| compound | symmetry | system | theory | remark | E_form [eV/atom] | observed |
|---|---|---|---|---|---|---|
| tetragonal Na3PS4 | - | - | vdW-DF2 | - | -1.00 | - |
| A15 Nb3Pb | - | - | PBE+D3 | - | 0.09 | formation enthalpy -41.6 kJ/mol (high-temperature direct synthesis calorimetry) |
| Pd3Si | Pnma | - | vdW-DF2 | - | -0.41 | formation enthalpy -253 kJ/mol (298 K) |
| NdIr2 | Fd-3m | - | r2SCANh | - | -0.82 | formation enthalpy -203 kJ/mol (give or take 0.016, by direct synthesis calorimetry) |
| CuAl2-type FeGe2 | - | - | RPBE | - | -0.02 | - |
| Na2CdGe2S6 | Cc | - | r2SCAN+rVV10 | - | -0.81 | - |
| alpha′-Ga2S3 | Cc | - | revTPSS | - | -0.67 | formation enthalpy -516 kJ/mol (298 K, thermochemical tables) |
| Sn2Ta2O7 | Fd-3m | - | optB86b-vdW | - | -2.38 | - |
| tetragonal zircon BiVO4 | - | - | revPBE+D3 | - | -1.87 | - |
| Bi3O4Cl | C2/c | - | optB86b-vdW | - | -1.37 | - |
| Re2O7 | P212121 | - | PBE | it relaxed far from the starting structure | -1.56 | formation enthalpy -1241 kJ/mol |
| monoclinic NaSbS2 | C2/c | - | vdW-DF3-opt2 | - | -0.74 | - |
| monoclinic GaTe | - | - | r2SCAN0 | - | -0.52 | formation enthalpy -78 kJ/mol (298 K, calorimetry) |
| Th3Si2 | P4/mbm | - | SCAN | - | -0.63 | formation enthalpy -279.6 kJ/mol (298 K) |
| Cs5P5Se12 | P-4 | - | LAK | - | -0.71 | - |
| cotunnite-type PbBr2 | Pnma | on the r2SCAN+rVV10 structure | RPA | - | -1.05 | formation enthalpy -66.6 kcal/mol, or -0.963 eV/atom (298 K) |